Computed values

According to r2SCAN, Hf2N2Zr (C2/m, no. 12) has a volume of 14.1 Å³ per atom. According to MS0, ScGaAl2N4 (P4mm) (at 2 GPa) has a volume of 9.4 Å³ per atom. According to vdW-DF-cx, IrRbS2 (R-3m, no. 166) has a volume of 20.7 Å³ per atom. According to PBEsol, iridarsenite (As2Ir) (P2_1/c, no. 14) has a volume of 17.4 Å³ per atom. As measured, it has a volume of 17.34 Å³/atom (diffraction). At the HSE06 level, O5TaV (C2/c, no. 15) shows a volume of 14.8 Å³ per atom. Measurements on O5TaV (Pnma) find a volume of 16.19 Å³/atom (diffraction). At the OFR2 level, CdPdRhZn (F-43m, no. 216) shows a volume of 14.9 Å³ per atom. According to PBEsol, CsBeP (P4/nmm) has a volume of 24.0 Å³ per atom. According to HSE06, Mg2PdO4 (Cmmm) has a volume of 10.8 Å³ per atom. At the PET-MAD-S 1.6 (machine-learned potential) level, AsFr2P2 (Fmmm, no. 69) shows a volume of 39.3 Å³ per atom. According to PET-MAD-S 1.6 (machine-learned potential), chalcopyrite N2SnZn (I-42d, no. 122) has a volume of 13.5 Å³ per atom. At the LDA level, CFN2Y (Cmcm, no. 63) shows a volume of 11.0 Å³ per atom. At the MACE-MPA-0+D3(BJ) (machine-learned potential) level, YBiO2I2 (P4mm) (+3% biaxial strain in the (001) plane) shows a volume of 24.8 Å³ per atom. At the HSE06+D3(BJ) level, alpha-BrHfN shows a volume of 20.4 Å³ per atom. Experiment gives it a volume of 21.12 Å³/atom (diffraction). At the PBEsol level, rutile-type O2Si (-1% strain applied along the [100] axis) shows a volume of 7.8 Å³ per atom. When unstrained O2Si (P42/mnm) is measured, the volume is 7.77 Å³/atom (300 K, diffraction). At the Stillinger-Weber (force field) level, Cd4SSe2Te (Amm2) shows a volume of 28.4 Å³ per atom. According to PBEsol, Mg2Sc2Pd (I4/mmm) has a volume of 20.8 Å³ per atom. At the WC level, Hg4SSe2Te (I-42m, no. 121) shows a volume of 30.1 Å³ per atom. According to HSE06, Ca6FNPbSn (F-43m, no. 216) has a volume of 23.8 Å³ per atom. At the r2SCAN level, C40 CrSi2 (P6222) (+1.5% uniaxial strain along [11-20]) shows a volume of 11.7 Å³ per atom. In experiments on unstrained CrSi2 (P6422), the volume is 12.02 Å³/atom (diffraction). At the LDA level, CN5Ta6 (P-31m, no. 162) shows a volume of 10.4 Å³ per atom. At the PBEsol+U level, Au2CrO2 (P-3m1, no. 164) shows a volume of 12.9 Å³ per atom. At the SCAN level, CV2 (P-3m1) (+1% uniaxial strain along [0001]) shows a volume of 10.8 Å³ per atom. Experimentally, unstrained CV2 (Pbcn) has a volume of 10.99 Å³/atom (diffraction). According to SCAN, CdMgO2 (R3m, no. 160) has a volume of 13.9 Å³ per atom. According to PET-MAD-S 1.6 (machine-learned potential), Si6V2W (C222, no. 21) has a volume of 12.7 Å³ per atom. According to LDA, AlInLi2S2Se2 (C2, no. 5) has a volume of 21.8 Å³ per atom. According to PET-OMat-S (machine-learned potential), Mg2SSe (I-42d, no. 122) has a volume of 25.0 Å³ per atom. At the HSE06 level, Ge2Si2C (R3m) shows a volume of 16.8 Å³ per atom. According to r2SCAN, BGe2LaRu2 (P4/mmm, no. 123) has a volume of 16.4 Å³ per atom. At the rev-vdW-DF2 level, D019 Mg3Y shows a volume of 25.2 Å³ per atom. According to PET-MAD-S 1.6 (machine-learned potential), GaIn4NSb4 (R3m, no. 160) has a volume of 29.6 Å³ per atom. At the SCAN+rVV10 level, RuTa3 (Fm-3m, no. 225) shows a volume of 16.2 Å³ per atom. At the PBEsol level, FeMn2Pt (P4/mmm) (remark: doubtful) shows a volume of 11.8 Å³ per atom.